We ran PET-OMAD-S+D3(BJ) (machine-learned potential) on XeF2 (xenon(II) fluoride) (I4/mmm) (at 2 GPa) (remark: without LO-TO splitting) and found that its highest-frequency Γ mode without LO–TO splitting is 486 1/cm.
We ran WC on HfTiZn2 (Fm-3m) (remark: without LO-TO splitting) and found that its highest-frequency Γ mode without LO–TO splitting is 227 1/cm.
When Mg2GeO4 (magnesium orthogermanate) (Cmc21) is calculated with MACE-MPA-0+D3(BJ) (machine-learned potential) (remark: without LO-TO splitting), the highest-frequency Γ mode without LO–TO splitting is 706 1/cm. In experiments on Mg2GeO4 (Fd-3m), the highest zone-centre phonon is 777 cm⁻¹ (powder, Raman).
When CaCu4As2 (R-3m) (+4.5% shear strain between [0001] and [1-100]) is calculated with PET-OMAD-S (machine-learned potential) (remark: without LO-TO splitting), the highest-frequency Γ mode without LO–TO splitting is 230 1/cm.
When Ba2IrCu (R3m) is calculated with r²SCAN (remark: without LO-TO splitting), the highest-frequency Γ mode without LO–TO splitting is 184 1/cm.
When ScInSe2 (P63/mmc) (+2% biaxial strain in the (0001) plane) is calculated with r²SCAN (remark: without LO-TO splitting), the highest-frequency Γ mode without LO–TO splitting is 281 1/cm.
We ran r²SCAN on BaAuO4 (P-1) (remark: without LO-TO splitting) and found that its highest-frequency Γ mode without LO–TO splitting is 1177 1/cm.
We ran r²SCAN on Ir2SbAsSe2 (P21) (-2.25% uniaxial strain along [001], other dimensions held) (remark: without LO-TO splitting) and found that its highest-frequency Γ mode without LO–TO splitting is 272 1/cm.
We ran HSE06+D3(BJ) on BiSbAlS4Br (Cm) (-2.4% biaxial strain in the (001) plane) (remark: without LO-TO splitting) and found that its highest-frequency Γ mode without LO–TO splitting is 371 1/cm.
We ran PBEsol on HfCu (P4/nmm) (on the lattice of HfPd) (remark: without LO-TO splitting) and found that its highest-frequency Γ mode without LO–TO splitting is 157 1/cm.
When Si5Ge3 (P1) is calculated with r²SCAN (remark: without LO-TO splitting), the highest-frequency Γ mode without LO–TO splitting is 442 1/cm.
We ran PBEsol on CoPdNi4 (Cmmm) (remark: without LO-TO splitting) and found that its highest-frequency Γ mode without LO–TO splitting is 278 1/cm.